First-principles data

compound & space group & case & method & remark & result & experiment \\
\hline
hexagonal Ta$_4$VN$_5$ & P$\bar{6}$m2 & - & PET-OMat-S (machine-learned potential) & without LO-TO splitting & highest zone-center phonon 614 cm⁻¹ & - \\
cubic Sr2CdWO6 & - & external pressure of 2 GPa & DFT (r2SCAN) & - & calculated smallest direct gap 3.430 eV & - \\
Ir3NiSi4 & R3 & - & DFT-PBEsol & - & volume 12.7 Å³ per atom & - \\
Na2Ge2Cl3Br3 & P-4m2 & - & SevenNet-l3i5 (machine-learned potential) & - & formation energy -1.02 eV per atom & - \\
orthorhombic CdZn$_2$S$_3$ & Imm2 & - & DFT-PBE & - & lattice constant a 3.943 Å; lattice constant b 11.88 Å; lattice constant c 5.629 Å; density 4.273 g/cm³; mean distance to the nearest neighbour 2.389 Å; shortest distance from S to its first shell of neighbours 2.356 Å & - \\
monoclinic Li$_2$AgAl$_3$O$_6$ & C2/m & - & PBE0@PBE & - & calculated band gap 4.86 eV & - \\
alpha-tin(II) pyrophosphate & - & - & MACE-MPA-0 (machine-learned potential) & - & volume 16.5 Å³ per atom & Sn2P2O7 (P-1): volume 15.19 Å³/atom (293 K, diffraction) \\
monoclinic SnSiO$_4$ & C2 & uniaxially strained by +1.5% along [010] & MACE-MPA-0 (machine-learned potential) & - & volume 18.7 Å³ per atom & - \\
GeV2Te4 & I-4m2 & - & DFT-PBEsol & - & density of states within about 0.2 eV of the Fermi level 0.715 states/eV per atom; spin polarisation near the Fermi level 95.22 %; largest spin moment on one atom 2.105 μB & - \\
NiAs-type chromium arsenide & - & - & WC & - & density of states within about 0.2 eV of the Fermi level 0.594 states/eV per atom; spin polarisation near the Fermi level 23.50 %; largest spin moment on one atom 2.209 μB & CrAs (MnP type, Pnma): ordered moment 1.7 μB (for Cr, double-helical magnetic order) \\
monoclinic YSc$_6$InN$_8$ & Pm & - & hybrid DFT (HSE06) & - & calculated smallest direct gap 1.222 eV & - \\
monoclinic NbWSe$_4$ & C2/m & (100)-plane biaxial strain: +2% & DFT (r2SCAN) & doubtful & density of states within about 0.4 eV of the Fermi level 0.430 states/eV per atom & - \\
defect chalcopyrite zinc gallium selenide & - & (001)-plane biaxial strain: +1% & DFT-PBEsol & - & static dielectric constant 11.0 & - \\
trigonal CoNi$_2$Si$_6$ & P$\bar{3}$m1 & - & DFT-PBE & - & formation energy -0.41 eV per atom & - \\
tetragonal bismuth manganite & P4mm & - & rev-vdW-DF2 & doubtful & density of states within about 0.2 eV of the Fermi level 0.208 states/eV per atom & - \\
orthorhombic CuSbF$_4$ & Cmmm & - & PW91 & doubtful: the gap is so narrow that the bands may be crossed or inverted & calculated smallest direct gap 0.100 eV & - \\
Sn2Pb2S3Te & - & sheet & SCAN & - & calculated smallest direct gap 0.319 eV & - \\
tetragonal Ba$_3$Hf$_2$Te$_7$ & I4/mmm & - & DFT-PBEsol & - & density of states within about 0.4 eV of the Fermi level 0.161 states/eV per atom & - \\
rhombohedral ScInN$_2$ & R$\bar{3}$m & - & DFT-PBEsol & - & lowest optical phonon at the zone centre (negative if imaginary) 133.3 cm⁻¹; mean electronic relative permittivity 9.088 & - \\
tetragonal AlGaSb$_2$ & P4/mmm & - & DFT (r2SCAN) & - & bulk modulus 65 GPa & - \\
rhombohedral Ge$_2$BiSb$_3$Te$_8$ & R3m & (0001)-plane biaxial strain: +0.75% & rev-vdW-DF2 & - & strain normal to the (0001) plane -0.838 % & - \\
hexagonal close-packed osmium & - & +3% (11$\bar{2}$0) biaxial strain, out-of-plane dimension fixed & DFT-PBEsol & without LO-TO splitting & highest zone-center phonon 172 cm⁻¹ & - \\
trigonal As$_2$AlB$_3$N$_6$ & P3m1 & under 1 GPa pressure & r2SCAN+D3(BJ) & - & lattice constant a 2.643 Å; lattice constant c 20.73 Å; density 3.883 g/cm³; mean distance to the nearest neighbour 1.753 Å; shortest distance from B to its first shell of neighbours 1.526 Å; longest distance from B to its first shell of neighbours 1.526 Å & - \\
cubic Zr$_9$CoNi$_6$In$_{14}$ & Fm$\bar{3}$m & - & DFT-PBE & - & volume 20.0 Å³ per atom & - \\